First-principles data

TiTaV2Ge2 (P4mm), Pb substituting for Ta, 1 in 4
functional: MS-B86bl
average DOS within approximately ±0.4 eV of the Fermi level: 0.607 states/eV per atom

Au2Pd5Te (I4/mmm), (100) surface, slab thickness = 6.1 Å
functional: r2SCAN
vacuum work function: 4.91 eV

Mg2Si (P4/nmm)
functional: r2SCAN
V/N: 19.8 Å^3/atom
lab value: Mg2Si (Fm-3m): volume = 21.22 Å³/atom (diffraction)

Bi2Ag2O2SSe (P4mm), substitutional Pb impurity at the Bi site (site 2 of 2), site fraction 1/8
functional: r2SCAN+D3(BJ)
lattice parameter along the a axis: 3.961 Å
c lattice constant: 9.326 Å
⟨d_NN⟩ (dopant site, 4-fold coordination): 2.522 Å
volume change per atom: 1.047 %

Sn2Co (I4/mcm), substitutional Cu impurity at the Co site, site fraction 1/8
functional: r2SCAN
substitution energy: 0.18 eV

Cu3SrGe2 (C2/m), (100) surface, slab thickness = 14.2 Å
functional: PBEsol
E_surf: 1.09 J m⁻²

Mo2WS5Te, two-dimensional crystal
functional: HISS
calculated largest energy gap near the Fermi level: 2.162 eV
calculated E_LUMO − E_HOMO: 2.162 eV

MoHfGe (P31m), substitutional W impurity at the Hf site, site fraction 1/9
functional: HSE06
average DOS within approximately ±0.4 eV of the Fermi level: 0.559 states/eV per atom